B2 FeCo (space group Pm-3m) by r2SCAN+rVV10 -> largest atomic magnetic moment 3.08 Bohr magnetons, saturation magnetic polarisation J_s 2.48 T, absolute value of the spin polarization at E_F 19 %, lowest energy among non-FM spin configurations, referenced to FM 340 meV per magnetic atom; vs experimental value: ordered moment 3.05 μB (ordered CsCl type, for Fe, approximate), saturation magnetisation 2.433 T (wairauite)
rhombohedral Bi2Te3, temperature: 300 by r2SCAN+rVV10 -> c-axis lattice thermal conductivity at 300 K from the Boltzmann transport equation with r2SCAN 0.75 W m⁻¹ K⁻¹; vs experimental value: thermal conductivity 1.29 W/(m K) (single crystal, along c)
DyPSe4 (space group P-1, no. 2), (01-1) surface by DFT-r2SCAN -> γ_surf 0.09 J m⁻²
Sb2AsS2 (space group C2/m) by HSE06 with spin-orbit coupling -> difference between the direct and fundamental band gaps (HSE06+SOC) 0.13 eV, spin–orbit lowering of the HSE06 gap E_g 0.05 eV
Zn2TeS (space group Cm, no. 8) by AMSET without the carriers' screening of phonons (r2SCAN's bands fitted to HSE06's, with spin-orbit coupling) -> POP share of the total electron scattering rate at 600 K (pure crystal) 97 %, AMSET n-type PF_best/PF_worst at 600 K and the optimal doping for the best axis 1.0, (S²σ)_max along the best-performing axis (n-type, T = 600 K, AMSET) 4.6 μW/(cm K²), electron conductivity σ_n at 600 K (10¹⁹ electrons/cm³, AMSET) 149 S/cm, electron drift mobility μ computed using AMSET at a carrier density of 10¹⁹ cm⁻³ and 600 K 93 cm²/Vs
CaIrB (calcium iridium boride) (space group Pnma, no. 62) by r2SCAN, from the Fermi surface -> directionally averaged Drude plasma energy 3.63 eV
scheelite-type AgReO4 by r2SCAN+rVV10 -> shear modulus μ 16 GPa, E 44 GPa
Heusler Co2NbGa by DFT-r2SCAN -> net magnetization 0.50 μB per atom; vs experimental value: saturation moment per atom 0.4475 μB (10 K, magnetization)
Mg2SnGeP4 (space group I-4, no. 82), temperature: 300, mass of: Mg, mass: 300.0 by Boltzmann equation in r2SCAN, with Mg's mass set to 300 -> average lattice thermal conductivity at 300 K (BTE, r2SCAN) with the atomic mass of one element changed 11.36 W m⁻¹ K⁻¹, r2SCAN Boltzmann-transport lattice thermal conductivity κ_l along the best-conducting direction at 300 K after mass substitution on one element 11.65 W m⁻¹ K⁻¹, lowest directional κ_L at 300 K (r2SCAN, phonon BTE, mass of one element altered) 10.77 W m⁻¹ K⁻¹, lattice thermal conductivity anisotropy κ_max/κ_min at 300 K with one element's mass changed (BTE, r2SCAN) 1.08, mean phonon thermal conductivity of the isotopically pure crystal at 300 K from the Boltzmann transport equation in r2SCAN, with the mass of one element altered 13.03 W m⁻¹ K⁻¹, mean relative phonon linewidth at 300 K (BTE, r2SCAN, one element's mass changed) 0.47 %
Ca4ZnO5 (calcium zinc oxide) (space group R-3m, no. 166) by DFT-r2SCAN -> atomic volume 12.8 Å³ per atom
Mg2ZnS3 (space group Cmc21) by DFT-HSE06 -> calculated smallest direct band-gap energy E_g,dir 4.24 eV
CuIn3P2Se2 (space group P-4m2, no. 115) by DFT-r2SCAN -> net magnetization 0.00 μB per atom
Zr4C3N (space group R-3m, no. 166) by DFT-r2SCAN -> electron-phonon resistivity at 300 K 14.1 micro-ohm cm
Bi2AsTe (space group R-3m, no. 166) by isotropic Eliashberg theory in PBEsol, with spin-orbit coupling -> superconducting transition temperature from isotropic Eliashberg theory including spin-orbit coupling 3.9 K
Mo2C (space group P-31m) by r2SCAN+rVV10 -> incompressibility 317 GPa; vs experimental value: Mo2C (Pbcn): bulk modulus 307 GPa (by high-pressure x-ray diffraction)
C15b CaMgNi4 by revTPSS -> atomic volume 13.7 Å³ per atom